Computed values

[LDA] wurtzite CdTe (P63mc), at 1.5 GPa: calculated electronic band gap = 0.78 eV; vs observed: CdTe (P63mc): band gap = 1.47 eV (film, UV-Vis absorption)
[PBEsol] marcasite-type OsP2 (remark: doubtful): reciprocal of the direction-averaged inverse hole effective mass = 0.783 m_0
[PBE] Cu (Fm-3m): mean density of states in a window of roughly ±0.4 eV centred on EF = 0.338 states/eV per atom
[PBEsol] wurtzite GaP: stiffness matrix element C33 = 187.8 GPa, stiffness matrix element C44 = 42.30 GPa, Poisson's ratio (Voigt–Reuss–Hill average) = 0.245, empirical-model Hv = 7.856 GPa, speed of sound (longitudinal, polycrystalline) = 6.083 km s⁻¹, transverse wave speed cT in a polycrystalline solid = 3.537 km s⁻¹; vs observed: GaP (F-43m): Poisson's ratio = 0.305 (298 K), longitudinal speed of sound = 6.32 km/s (298 K), transverse speed of sound = 3.75 km/s; GaP (zincblende, F-43m): Vickers hardness = 960 kgf/mm² (single crystal, microhardness, square-based pyramid)
[PET-OMAD-S (machine-learned potential)] AlInAsSb (P3m1): stiffness matrix element C44 = 21.79 GPa, Poisson's ratio (Voigt–Reuss–Hill average) = 0.292, empirical-model Hv = 3.769 GPa, speed of sound (longitudinal, polycrystalline) = 4.157 km s⁻¹, transverse wave speed cT in a polycrystalline solid = 2.254 km s⁻¹, θD from the mean sound velocity = 244.8 K
[PBEsol] B3N2P (I-4m2): calculated electronic band gap = 1.11 eV
[PBEsol] AlB2-type HfB2 (P6/mmm): V/N = 9.7 Å^3/atom; vs observed: volume = 9.90 Å³/atom (diffraction)
[PBEsol] alpha-Ti: basal-plane ρe-ph at 300 K = 50.23 μΩ-cm, phonon resistivity ρph parallel to c at T = 300 K = 48.28 μΩ-cm, EPC constant λ = 0.610, conduction-electron mean free path at 300 K = 2.630 nm; vs observed: resistivity = 45.35 μΩ cm (single crystal, in the basal plane, 273 K), resistivity = 48 μΩ cm (hexagonal, single crystal, along c, 298 K), electron–phonon coupling constant = 0.38 (hcp)
[PBEsol] TaVN (P3m1): stiffness matrix element C13 = 178.0 GPa, stiffness matrix element C33 = 458.4 GPa, stiffness matrix element C44 = 115.2 GPa, orientationally averaged unscreened plasma frequency = 5.093 eV, in-plane Drude plasma frequency = 4.915 eV, ωp ∥ c = 5.432 eV
[PBE] delta′-Al3Li (Pm-3m): V/N = 16.3 Å^3/atom
[PBEsol] B2 AuZn: stiffness matrix element C44 = 57.85 GPa, Poisson's ratio (Voigt–Reuss–Hill average) = 0.420; vs observed: C44 = 66.6 GPa (single crystal, 0 K, resonant ultrasound spectroscopy)
[r²SCAN] fluorite-type In2Au, +1.6% (001) biaxial strain: basal-plane ρe-ph at 300 K = 8.116 μΩ-cm, phonon resistivity ρph parallel to c at T = 300 K = 8.741 μΩ-cm, EPC constant λ = 0.430, conduction-electron mean free path at 300 K = 14.31 nm; vs observed: unstrained In2Au (Fm-3m): resistivity = 6.3 μΩ cm (273 K), resistivity = 8 μΩ cm (295 K, quoted from Jan et al.)
[PBEsol] GaLiO2 (I41/amd): crystallographic density Dx = 5.184 g/cm3, mean NN distance = 1.970 Å, a-axis length = 4.044 Å, unit-cell edge length c = 8.515 Å, mean Ga-site bond distance (CN = 6) = 2.003 Å; vs observed: GaLiO2 (orthorhombic, class 2mm, Pna21): density = 4.19 g/cm³
[LDA] Al2SbP (R-3m) (remark: without LO-TO splitting): highest Γ-point phonon frequency = 310 1/cm
[MACE-MPA-0 (machine-learned potential)] L11 AgPt: V/N = 16.4 Å^3/atom
[LDA] MgGeN2 (I-42d): electron band mass = 0.25 m_0